Formula, Space group, System, experiment, Theory, Remark, Result
NbPbCaNaO6, "F-43m, #216", in the unit cell of NaSrPbNbO6, -, DFT (r2SCAN), doubtful, hole effective mass mh* harmonically averaged over directions 1.496 m0
SrHSeBr, "P63mc, #186", -, -, N12, -, hole effective mass mh* harmonically averaged over directions 1.424 m0; G_Hill 2.82 GPa; E_VRH 8.03 GPa; stiffness matrix element C11 20.80 GPa; stiffness matrix element C12 20.19 GPa
C32H22Br2O2, P-1, -, -, SCAN, doubtful, hole effective mass mh* harmonically averaged over directions 1.453 m0
cubic PbCsBr3, -, -, "PbCsBr3 (Pnma): hole mass 0.24 m_e (single crystal, angle-resolved photoelectron spectroscopy)", GLLB-SC, -, hole effective mass mh* harmonically averaged over directions 0.199 m0
CrLiKO4, "I-4, #82", (001) in-plane biaxial strain of -1%, -, MGGAC, doubtful, hole effective mass mh* harmonically averaged over directions 5.732 m0
SnMg3SrN4, "Cm, #8", -, -, MS-PBEl, doubtful, hole effective mass mh* harmonically averaged over directions 1.176 m0
Al2ZnO4 spinel, "Fd-3m, #227", (111) in-plane biaxial strain of +2.4%, -, GLLB-SC, -, hole effective mass mh* harmonically averaged over directions 0.989 m0
BiScPb2O6, "Fm-3m, #225", -, -, LAK, doubtful, hole effective mass mh* harmonically averaged over directions 1.642 m0
Zn5CdS6, "R3, #146", +4.5% uniaxial deformation along [11-20], -, mBJ, -, hole effective mass mh* harmonically averaged over directions 0.687 m0
MgAg2SiO4, "I-4, #82", -, -, WC, doubtful, hole effective mass mh* harmonically averaged over directions 2.272 m0
YbRbSe2, "P63/mmc, #194", -, -, DFT (r2SCAN), 4f levels left out, hole effective mass mh* harmonically averaged over directions 0.530 m0
CO, "Pnma, #62", -, -, DFT (LDA), -, hole effective mass mh* harmonically averaged over directions 5.366 m0
Sr3Al3Si2VO14, "P321, #150", -, -, DFT (r2SCAN), doubtful, hole effective mass mh* harmonically averaged over directions 2.675 m0
NaLiNb2Se4, P-3m1, -, -, DFT-PBEsol, -, hole effective mass mh* harmonically averaged over directions 0.703 m0; G_Hill 46.56 GPa; E_VRH 114.5 GPa; stiffness matrix element C11 149.6 GPa; stiffness matrix element C12 41.05 GPa
Ag2SiS3, P21/c, +3% uniaxial strain along [010], -, DFT-PBEsol, -, hole effective mass mh* harmonically averaged over directions 2.029 m0; strain energy per atom 2.369 meV per atom; uniaxial tensile stress (negative in compression) 1.228 GPa
rhombohedral AlBiO3, -, -1.2% uniaxial deformation along [11-20], -, DFT (r2SCAN), doubtful, hole effective mass mh* harmonically averaged over directions 1.830 m0
OsLiCsO4, "I-4, #82", -, -, DFT-PBEsol, doubtful, hole effective mass mh* harmonically averaged over directions 8.264 m0
Li14P2N6O3, "P-3, #147", (0001) in-plane biaxial strain of -1.2%, -, DFT-PBEsol, doubtful, hole effective mass mh* harmonically averaged over directions 2.244 m0
AgAsF4, "Pmn21, #31", in the unit cell of AgSbF4, -, DFT-PBEsol, doubtful, hole effective mass mh* harmonically averaged over directions 3.890 m0
ordered Cs2CaCl2I0.5Br1.5, "Amm2, #38", "uniaxially strained by +1% along [010], zero transverse strain", -, DFT (r2SCAN), doubtful, hole effective mass mh* harmonically averaged over directions 1.859 m0
In2SrO4, "I4/mmm, #139", -, -, PBEsol+D3(BJ), -, hole effective mass mh* harmonically averaged over directions 1.553 m0; G_Hill 54.60 GPa; E_VRH 144.0 GPa; stiffness matrix element C11 226.9 GPa; stiffness matrix element C12 55.43 GPa
ordered Zn0.75Hg0.25S0.75Te0.125Se0.125, "Imm2, #44", -, -, DFT-PBEsol, -, hole effective mass mh* harmonically averaged over directions 0.222 m0
Ca2SeF2, P-3m1, on the lattice of Ca2SF2, -, TASK, doubtful, hole effective mass mh* harmonically averaged over directions 0.920 m0
C7H5Bi, "Pc, #7", -, -, r2SCAN+rVV10, -, hole effective mass mh* harmonically averaged over directions 0.574 m0
ScOI, "Pmmn, #59", -, -, LDA (VWN), -, hole effective mass mh* harmonically averaged over directions 0.897 m0
Ba2GeO4, "Ama2, #40", -, -, DFT (LDA), doubtful, hole effective mass mh* harmonically averaged over directions 2.447 m0
C6H4ClNO2, "P-1, #2", at 3 GPa, -, DFT (LDA), -, hole effective mass mh* harmonically averaged over directions 1.825 m0
MnCsBr3, "P63/mmc, #194", (0001) in-plane biaxial strain of +2%, -, PBEsol+U, not the ground state; doubtful, hole effective mass mh* harmonically averaged over directions 1.011 m0
C8H5ClN4, P-1, at 4.5 GPa, -, PBEsol+D3(BJ), -, hole effective mass mh* harmonically averaged over directions 1.879 m0
Sr2YBiO2Te3, Cm, -1.2% biaxial strain in the (001) plane, -, DFT-PBEsol, -, hole effective mass mh* harmonically averaged over directions 0.516 m0; strain energy per atom 2.204 meV per atom; half-trace of the in-plane stress tensor (compression negative) -1.050 GPa
MoMgN2, "P63/mmc, #194", (0001) in-plane biaxial strain of +1.5%, -, DFT (LDA), -, hole effective mass mh* harmonically averaged over directions 0.390 m0
ordered CuGa0.5Al0.5S2, "I-4, #82", -3% uniaxial deformation along [110], -, DFT (r2SCAN), -, hole effective mass mh* harmonically averaged over directions 0.676 m0; strain energy per atom 5.693 meV per atom; uniaxial tensile stress (negative in compression) -3.230 GPa